Calculated properties

According to SevenNet-l3i5 (machine-learned potential), hexagonal Sn₃Al in P6̄m2, #187 (remark: doubtful: it relaxed to a cell whose proportions differ from the given one's by over 8%) has a formation enthalpy of 0.13 eV per atom.

According to DFT (PBEsol), PbMgS2 in R3m (at 6 GPa) has a conduction-band effective mass of 0.49 m_0.

According to DFT (PBEsol), tetragonal SnHfO₂S in P4/mmm, #123 (at 4 GPa) has a V/N of 16.3 Å³/atom.

According to WC, cubic Ni₃ZnB in Pm3̄m, #221 has a near-Fermi-level density of states (DOS, window half-width ≈ 0.2 eV) of 0.714 states/eV per atom.

According to DFT (LDA), trigonal W₄Se₅Te₃ in P3m1, #156 has a harmonic mean of the directional hole effective masses of 1.095 m_0.

At the DFT (PBE) level, tetragonal BaCaTi₂O₆ in P4/mmm, #123 shows a V/N of 12.3 Å³/atom.

At the rSCAN level, sc As shows a mean magnitude of the group velocity on the Fermi surface of 16.76 10⁵ m/s.

At the RPBE level, monoclinic Pt₅AgCu₃Al₃ in P2/m, #10 shows a near-Fermi-level density of states (DOS, window half-width ≈ 0.4 eV) of 0.219 states/eV per atom.

According to EAM (force field), Ta2W3 in Fmmm (+2% uniaxial strain along [100]) has a V/N of 16.7 Å³/atom.

According to DFT (LDA), cubic SrTiO₃ (remark: without LO-TO splitting) has a highest optical phonon frequency at Γ of 565 cm^-1. Experiment gives it a highest zone-centre phonon of 544 cm⁻¹ (cubic perovskite, single crystal, 300 K, infrared ellipsometry).

According to PW91, tetragonal Fe₆SnGeC₂ in P4/mmm, #123 has a calculated E_gap of 0.00 eV.

According to DFT (PBEsol), monoclinic Mn₃SSe₂ in C2/m, #12 (+4.5% biaxial strain in the (010) plane, other dimensions held) has an average nearest-neighbor distance of 2.620 Å, a d_min(S–first shell) of 2.567 Å and a longest S bond length in the first coordination shell of 2.722 Å.

At the DFT (PBE) level, tetragonal Sr₂PbTiO₆ in P4/mmm, #123 shows a conduction-band effective mass of 0.28 m_0.

At the rev-vdW-DF2 level, hexagonal PbZnSe₂ in P6̄m2, #187 (at 1.5 GPa) shows a relative change in volume ΔV/V0 of -6.078 %.

At the PET-OMAD-S (machine-learned potential) level, monoclinic Ti₄GeSi₇ in C2, #5 (-3% uniaxial strain along [001]) shows a V/N of 13.8 Å³/atom.

At the DFT (PBEsol) level, tetragonal RuIr in P4/mmm, #123 (+1.5% biaxial strain in the (001) plane) shows a strain along the (001) plane normal of -1.186 %.

According to PET-OMAD-S+D3(BJ) (machine-learned potential), Mg2AsCl in R3m (+0.75% uniaxial strain along [0001]) (remark: doubtful: it relaxed to a cell whose proportions differ from the given one's by over 8%) has a V/N of 24.3 Å³/atom.

At the DFT (PBEsol) level, tetragonal Pb₃STe₂ in I4/mmm, #139 (-1.2% uniaxial strain along [001]) shows an average strain perpendicular to the loading direction of 0.080 %.

According to DFT (PBEsol), tetragonal Fe₅CoPtNi in P4/mmm, #123 (-0.8% uniaxial strain along [010]) has a near-Fermi-level density of states (DOS, window half-width ≈ 0.2 eV) of 1.008 states/eV per atom, a near-EF spin polarization of -39.88 %, a largest atomic spin magnetic moment of 2.595 Bohr magnetons, an energy difference ΔE with respect to the unstrained lattice of 0.131 meV per atom and a σ_uniaxial (tensile > 0) of -0.394 GPa.

At the DFT (r2SCAN) level, trigonal Zr₂HfO₆ in P3̄m1, #164 shows a harmonic mean of the directional hole effective masses of 0.711 m_0.

According to DFT (PBEsol), tetragonal VNbO₄ in I4̄m2, #119 has a V/N of 12.0 Å³/atom.

At the DFT (LDA) level, trigonal Zn₂PCl in P3m1, #156 (-2.4% biaxial strain in the (0001) plane) shows an energy difference ΔE with respect to the unstrained lattice of 13.10 meV per atom and an average in-plane stress (σxx + σyy)/2 (tensile > 0) of -4.188 GPa.

According to DFT (r2SCAN), CuAlSiSe4 in Aem2 has a calculated E_gap of 0.00 eV.

According to PET-OMat-S (machine-learned potential), laitakarite (Bi₄Se₃) (remark: doubtful: it includes the strain energy of another functional's geometry) has a formation enthalpy of -0.24 eV per atom.

At the PET-OMat-S (machine-learned potential) level, In3Ga2AlSb6 in P3m1 shows an elastic stiffness constant C44 of 17.95 GPa.

At the DFT (LDA) level, trigonal HfSi₅C₆ in P3m1, #156 shows a harmonic mean of the directional hole effective masses of 0.456 m_0.

At the DFT (PBEsol) level, B-Ta₂O₅ (+2.4% biaxial strain in the (001) plane) shows a calculated minimum vertical band gap of 3.088 eV. Experimentally, unstrained Ta2O5 (Amm2) has a band gap of 4.0 eV (powder, diffuse reflectance).

At the DFT (PBE) level, monoclinic AlGaPSb in Pm, #6 shows a conduction-band effective mass of 0.15 m_0.

At the DFT (PBEsol) level, orthorhombic TiSi₃O₈ in Cmmm, #65 (-2.4% biaxial strain in the (100) plane, other dimensions held) shows a conduction-band effective mass of 1.69 m_0.

According to PBE+D4, B1 LiCl (+1.5% biaxial strain in the (110) plane) has a conduction-band effective mass of 0.46 m_0.

According to PET-OMAD-S (machine-learned potential), zincite (ZnO) (-1.5% biaxial strain in the (11-20) plane) has an energy difference ΔE with respect to the unstrained lattice of 2.934 meV per atom and an average in-plane stress (σxx + σyy)/2 (tensile > 0) of -2.546 GPa.

According to MACE-MPA-0 (machine-learned potential), zinc-blende ZnSe in F4̄3m, #216 (+3% biaxial strain in the (001) plane, other dimensions held) (remark: without LO-TO splitting) has a highest optical phonon frequency at Γ of 171 cm^-1. In experiments on unstrained ZnSe (zinc blende, F-43m), the highest zone-centre phonon is 205 cm⁻¹ (powder, 300 K, Raman scattering).